Simulation summary

rhombohedral Sc2In2AlN5 (R3m), (0001) biaxial strain, ε = +1.2% by GGA-PBE => E_strained − E_unstrained 4.413 meV atom⁻¹, mean in-plane normal stress in the tension-positive convention 4.974 GPa
rock-salt lithium chloride, [111] axis strained uniaxially by -1% by HSE06 hybrid DFT => computed lowest direct bandgap 7.624 eV; vs experiment: unstrained LiCl (NaCl structure, Fm-3m): band gap 9.4 eV
1T-platinum(IV) selenide, (0001) biaxial strain, ε = +1% by PBE+D3(BJ) => average volume per atom 19.9 Å3/atom; vs experiment: unstrained PtSe2 (P-3m1): volume 20.18 Å³/atom (diffraction)
trigonal lanthanum scandium oxide (LaScO3) (P3m1) by SevenNet-0 (machine-learned potential) (remark: without LO-TO splitting) => highest Γ-point phonon frequency 589 cm-1
monoclinic CuNi3Sn2Bi (Cm) by PET-OMat-S (machine-learned potential) => ΔH_f -0.03 eV atom⁻¹
wurtzite ZnSe (P63mc), -0.5% uniaxial strain along [0001] by GGA-PBEsol => average volume per atom 22.3 Å3/atom; vs experiment: unstrained ZnSe (P63mc): volume 22.39 Å³/atom (diffraction)
orthorhombic HfW2NbC4 (Pmm2) by GGA-PBE => electronic density of states near the Fermi level (within about 0.2 eV) 0.623 states/eV per atom
trigonal SiSn (P3m1) by GFN1-xTB (tight binding) => average volume per atom 27.5 Å3/atom
tetragonal Al2PSb (P-4m2), [100] axis strained uniaxially by +1.2% by PW91 => computed bandgap energy 0.59 eV
rhombohedral AlBSb2 (R3m), (0001) biaxial strain, ε = +2.25% by GGA-PBEsol => average volume per atom 24.3 Å3/atom
orthorhombic Si2GeO6 (C222), (001) biaxial strain, ε = -0.8% by rigid-ion Morse (force field) => average volume per atom 14.8 Å3/atom
rhombohedral K4ZnSbAs (R3m) by GGA-PBE (remark: without LO-TO splitting) => highest Γ-point phonon frequency 295 cm-1
rhombohedral ZrTiN2 (R-3m), (0001) biaxial strain, ε = -0.8% by SevenNet-l3i5 (machine-learned potential) => average volume per atom 10.9 Å3/atom
cinnabar cadmium(II) telluride (P3_221), at the lattice parameters of HgTe by GGA-PBEsol => shear modulus (VRH average) 17.34 GPa, Young's modulus (Voigt–Reuss–Hill average) 44.45 GPa, elastic stiffness c11 50.67 GPa, elastic stiffness c12 16.14 GPa, elastic stiffness c13 28.86 GPa, elastic stiffness c33 66.30 GPa; vs experiment: unstrained CdTe (F-43m): shear modulus 14.2 GPa; unstrained CdTe (cubic, F-43m): Young's modulus 36.52 GPa
monoclinic PtNi3Si4 (Pm), (100) biaxial strain, ε = -0.5% by PET-OMat-S (machine-learned potential) => average volume per atom 12.9 Å3/atom
hexagonal Mg2In2O5 (P6_3/mmc), (11-20) biaxial strain, ε = +2% by PBE0@PBE => computed bandgap energy 3.53 eV
Y2ScInN4 (C2/m) by GGA-PBEsol => static dielectric constant κ 49.3
rhombohedral MgHgSeTe (R3m) by GGA-PBEsol (remark: doubtful: the gap is so narrow that the bands may be inverted) => reciprocal of the direction-averaged inverse hole effective mass 0.077 mₑ
rhombohedral Li2CaMn3O8 (R-3m) by GGA-PBE => ΔH_f -2.04 eV atom⁻¹
Sn2Si3Ge4C (P3m1) by SevenNet-l3i5 (machine-learned potential) => average volume per atom 22.3 Å3/atom
rhombohedral TaW (R-3m) by GGA-PBE => electronic density of states near the Fermi level (within about 0.2 eV) 0.940 states/eV per atom, avg. Fermi velocity v_F 5.602 10⁵ m/s, total-energy difference E − E_Cmmm 387.1 meV atom⁻¹
NaCaLaBr6 (P312) by PET-MAD-S 1.6 (machine-learned potential) => average volume per atom 33.7 Å3/atom
hexagonal VReTe4 (P-6m2), at a pressure of 0.5 GPa by DFT-LDA => net spin moment 0.11 μ_B/atom
Cu2PI (P-6m2), at 6 GPa by PBE+D3(BJ) => average volume per atom 20.0 Å3/atom
TaFe6Si6 (P6/mmm) by PET-OMat-S (machine-learned potential) (remark: not the ground state) => elastic stiffness c44 123.8 GPa, Poisson's ratio (Voigt–Reuss–Hill average) 0.291, polycrystalline P-wave velocity 6.451 km/s, polycrystalline shear wave velocity 3.502 km/s, elastic Debye temperature θ_D 507.4 K
AgInOSe (P3m1) by MACE-MPA-0 (machine-learned potential) => ΔH_f -0.53 eV atom⁻¹
rutile SnO2 (P42/mnm), -1.5% uniaxial strain along [001] by DFT-LDA => electron band mass 0.19 mₑ; vs experiment: unstrained SnO2 (P42/mnm): electron mass 0.3 m_e (density-of-states)
orthorhombic Mg2SeSO8 (Amm2) by PBEsol+U => reciprocal of the direction-averaged inverse hole effective mass 2.181 mₑ
AlYO3 (P3m1) by SevenNet-l3i5 (machine-learned potential) (remark: doubtful: the cell is unstable against strain in DFT) => elastic stiffness c44 39.61 GPa, Poisson's ratio (Voigt–Reuss–Hill average) 0.292, polycrystalline P-wave velocity 5.655 km/s, polycrystalline shear wave velocity 3.064 km/s, elastic Debye temperature θ_D 437.3 K; vs experiment: AlYO3 (perovskite structure, Pnma): longitudinal speed of sound 8.12 km/s (polycrystal), transverse speed of sound 4.57 km/s (polycrystal)
monoclinic KCrSn3O8 (Cm) by PBE+U => average volume per atom 13.7 Å3/atom
YGaAl2N4 (P-42m), -0.5% uniaxial strain along [001] by GGA-PBEsol => reciprocal of the direction-averaged inverse hole effective mass 1.652 mₑ, E_strained − E_unstrained 0.109 meV atom⁻¹, longitudinal stress in uniaxial tension (+) or compression (−) -0.539 GPa
monoclinic WMo2VTe8 (Pm), (001) biaxial strain, ε = +2.4% by PBE+D3(BJ) => average volume per atom 24.6 Å3/atom